Calculated properties

We ran PBE on a slab model of the (10-11) surface of LaGa2 (about 9 Å thick) and found that its lattice constant a is 4.347 Å, its b-axis lattice constant is 11.66 Å, its average nearest-neighbor distance is 2.751 Å and its vertical distance between the top and bottom atoms is 6.427 Å. We ran PBEsol on SnGeTe2 (C2/m) and found that its lattice constant a is 7.468 Å, its b-axis lattice constant is 4.280 Å, its c is 7.500 Å, its crystal density is 6.580 g/cm3, its average nearest-neighbor distance is 2.996 Å and its interaxial angle β in the conventional cell is 109.9 degrees. We ran PBEsol on CoPtNi (P3m1) and found that its lattice constant a is 2.616 Å, its c is 6.211 Å, its crystal density is 14.10 g/cm3, its average nearest-neighbor distance is 2.481 Å and its min. internuclear distance is 2.413 Å. When BaFe2S4 (P63) is calculated with PBEsol, the lattice constant a is 5.981 Å and the c is 10.95 Å. When an ultrathin sheet of HfSnS2Se2 is calculated with PBEsol, the lattice constant a is 3.666 Å, the b-axis lattice constant is 6.505 Å and the vertical distance between the top and bottom atoms is 3.225 Å. We ran PBEsol on a slab model of the (001) surface of NiGe (about 9 Å thick) and found that its lattice constant a is 3.438 Å, its b-axis lattice constant is 5.316 Å, its average nearest-neighbor distance is 2.333 Å and its vertical distance between the top and bottom atoms is 7.489 Å. When InGaS3 (#161) is calculated with PBEsol, the lattice constant a is 6.362 Å, the c is 17.03 Å, the crystal density is 4.685 g/cm3, the average nearest-neighbor distance is 2.433 Å and the min. internuclear distance is 2.405 Å. When moncheite (PtTe2) is calculated with r2SCAN+D3(BJ), the lattice constant a is 4.039 Å, the c is 5.268 Å, the crystal density is 10.05 g/cm3, the average nearest-neighbor distance is 2.700 Å and the average nearest-neighbor distance around Te (CN = 3) is 2.700 Å. In the lab, it shows a = 4.01, c = 5.201 Å (CdI2 type) and a density of 9.8 g/cm³ (CdI2 type, single crystal, slightly Pt-deficient, trace S, hydrostatic weighing). When a Sb atom occupying a Nb lattice site (Sb_Nb) in ordered Ta0.5Nb0.5SSe (#187) (1 in 4) is calculated with PBE+D3(BJ), the lattice constant a is 3.416 Å, the c is 12.27 Å, the average distance from the impurity site to the 6 nearest atoms is 2.642 Å and the change in cell volume per atom is 3.268 %. When a Hg atom occupying a Ga lattice site (Hg_Ga) (site 2 of 4) in Ga2AlN2P (#8) (12.5% Hg) is calculated with r²SCAN, the lattice constant a is 17.67 Å, the b-axis lattice constant is 3.380 Å, the c is 5.719 Å, the average distance from the impurity site to the 4 nearest atoms is 2.310 Å and the change in cell volume per atom is 2.352 %. We ran PBE+D3(BJ) on Pt3S2Se4 (P-3m1) and found that its lattice constant a is 3.707 Å and its c is 14.33 Å. We ran PBE on a substitutional Sc dopant (Sc_Nb) in Nb (1 in 32) and found that its lattice constant a is 3.315 Å, its average distance from the impurity site to the 8 nearest atoms is 2.929 Å and its change in cell volume per atom is 0.593 %. When beta-tin Si is calculated with PBEsol, the lattice constant a is 4.766 Å, the c is 2.642 Å, the crystal density is 3.108 g/cm3, the average nearest-neighbor distance is 2.473 Å and the min. internuclear distance is 2.473 Å. In the lab, Si (phase not stated) shows a density of 2.33 g/cm³ (77 K). When a substitutional Sb dopant (Sb_Ge) in hexagonal-diamond Ge (#194) (under +1.5% of biaxial strain in the (0001) plane, 2.78% Sb) is calculated with PBEsol, the lattice constant a is 4.068 Å, the c is 6.612 Å, the average distance from the impurity site to the 4 nearest atoms is 2.659 Å and the change in cell volume per atom is 0.637 %. We ran PBE on rhombohedral BaTiO3 (#160) and found that its lattice constant a is 5.748 Å, its c is 7.097 Å, its crystal density is 5.720 g/cm3, its average nearest-neighbor distance is 2.058 Å and its average nearest-neighbor distance around Ba (CN = 12) is 2.885 Å. As measured, it has a = 5.655, c = 6.953 Å (diffraction). As measured, BaTiO3 (tetragonal, P4mm) has a density of 5.9988 g/cm³ (single crystal, 298 K). We ran PBE+D3(BJ) on a Bi atom occupying a Sn lattice site (Bi_Sn) (next to 6 S) in SnSSe (#156) (1 in 8) and found that its lattice constant a is 3.781 Å, its c is 11.72 Å, its average distance from the impurity site to the 6 nearest atoms is 2.740 Å and its change in cell volume per atom is 0.711 %. When NaLiAg6 (C2/m) is calculated with PBE, the lattice constant a is 9.458 Å, the b-axis lattice constant is 4.111 Å and the c is 8.295 Å. We ran PBEsol on a Se atom occupying an As lattice site (Se_As) in ordered Ta0.5Nb0.5As0.25P0.75 (#5) (1 in 4) and found that its lattice constant a is 4.728 Å, its b-axis lattice constant is 11.38 Å, its c is 4.728 Å, its average distance from the impurity site to the 6 nearest atoms is 2.571 Å and its change in cell volume per atom is -0.013 %. When a N atom occupying a S lattice site (N_S) (site 1 of 4) in ordered CdS0.8Se0.2 (#8) (1 in 12) is calculated with r²SCAN, the lattice constant a is 7.171 Å, the b-axis lattice constant is 4.142 Å, the c is 17.17 Å, the average distance from the impurity site to the 4 nearest atoms is 2.183 Å and the change in cell volume per atom is -3.102 %. When a B atom occupying a C lattice site (B_C) (site 1 of 4) in ordered Sn0.25Si0.75C (#156) (under -1.5% of biaxial strain in the (0001) plane (on the ordered crystal's own axes), 1 in 16) is calculated with PBEsol, the lattice constant a is 3.147 Å, the c is 10.68 Å, the average distance from the impurity site to the 4 nearest atoms is 1.943 Å and the change in cell volume per atom is 0.881 %. When a Sn atom occupying an Al lattice site (Sn_Al) (site 2 of 2) in HgAl2Se4 (#5) (under +3% of biaxial strain in the (110) plane, 10% Sn) is calculated with PBEsol, the lattice constant a is 8.037 Å, the b-axis lattice constant is 11.11 Å, the c is 5.794 Å, the average distance from the impurity site to the 4 nearest atoms is 2.706 Å and the change in cell volume per atom is 0.850 %. We ran PBEsol on an In atom occupying a Pb lattice site (In_Pb) in Li3Pb (#225) (1 in 8) and found that its lattice constant a is 6.602 Å, its average distance from the impurity site to the 8 nearest atoms is 2.884 Å and its change in cell volume per atom is -0.141 %. We ran PBEsol on ZrTi2N3 (#10) and found that its lattice constant a is 5.316 Å, its b-axis lattice constant is 3.070 Å, its c is 7.514 Å, its crystal density is 6.201 g/cm3, its average nearest-neighbor distance is 2.142 Å and its interaxial angle β in the conventional cell is 90.13 degrees. When an O atom occupying a N lattice site (O_N) (site 3 of 5) in Ga6N5P (#156) (20% O) is calculated with r²SCAN, the lattice constant a is 3.330 Å, the c is 16.35 Å, the average distance from the impurity site to the 4 nearest atoms is 2.042 Å and the change in cell volume per atom is 3.094 %. We ran r²SCAN on a C atom occupying a N lattice site (C_N) (site 1 of 3) in In2B3N5 (#44) (10% C) and found that its lattice constant a is 2.847 Å, its b-axis lattice constant is 14.27 Å, its c is 4.459 Å, its average distance from the impurity site to the 3 nearest atoms is 1.703 Å and its change in cell volume per atom is 0.650 %. When Al3P2As (#44) is calculated with LDA, the lattice constant a is 3.896 Å, the b-axis lattice constant is 11.69 Å, the c is 5.507 Å, the crystal density is 2.885 g/cm3, the average nearest-neighbor distance is 2.369 Å and the min. internuclear distance is 2.357 Å. We ran PBE on Ti4CN (#65) and found that its lattice constant a is 7.053 Å, its b-axis lattice constant is 7.056 Å, its c is 3.087 Å, its crystal density is 4.701 g/cm3, its average nearest-neighbor distance is 2.095 Å and its min. internuclear distance is 2.090 Å. We ran r²SCAN on a Zr atom occupying a Sc lattice site (Zr_Sc) (site 1 of 2) in YSc2In2N5 (#160) (16.7% Zr) and found that its lattice constant a is 3.299 Å, its c is 40.13 Å, its average distance from the impurity site to the 6 nearest atoms is 2.261 Å and its change in cell volume per atom is 0.271 %. When α-cristobalite SiO2 is calculated with LDA, the lattice constant a is 4.929 Å, the c is 6.838 Å, the crystal density is 2.402 g/cm3, the average nearest-neighbor distance is 1.610 Å and the min. internuclear distance is 1.610 Å. As measured, it has a = 4.978, c = 6.948 Å (α-cristobalite) and a density of 2.3 g/cm³ (low cristobalite, 296 K). When ordered Pd2Ge0.5Si0.5 (#12) is calculated with PBEsol, the lattice constant a is 7.184 Å, the b-axis lattice constant is 3.930 Å, the c is 7.213 Å, the crystal density is 9.325 g/cm3, the average nearest-neighbor distance is 2.447 Å and the interaxial angle β in the conventional cell is 113.0 degrees. We ran PBEsol on Si2CGe (#115) and found that its lattice constant a is 3.418 Å and its c is 5.102 Å. We ran PBE+D3(BJ) on NbOI2 (P1) and found that its lattice constant a is 3.891 Å, its b-axis lattice constant is 7.512 Å and its c is 7.824 Å.